V2WO7 (space group No. 4) by r2SCAN+U+rVV10 -> cell volume per atom 10.6 Å³ per atom
calcium carbonate (space group No. 14) by PBEsol -> cell volume per atom 9.7 Å³ per atom; vs experiment: CaCO3 (R-3c): volume = 12.27 Å³/atom (diffraction)
Sn2O4Se (space group No. 4) by r2SCAN+rVV10 -> cell volume per atom 14.8 Å³ per atom
Cs3AgI2 (space group P-3m1) by r2SCAN -> cell volume per atom 56.9 Å³ per atom
Li5BiO (space group P21) by r2SCAN -> cell volume per atom 15.5 Å³ per atom
ScSi2O6 (space group No. 2) by r2SCAN -> cell volume per atom 11.4 Å³ per atom
Fe6Ir2GaGe3 (space group No. 119) by r2SCAN -> cell volume per atom 12.8 Å³ per atom
Cu3Ga2P4 (space group P-6m2) by r2SCAN+rVV10 -> cell volume per atom 16.9 Å³ per atom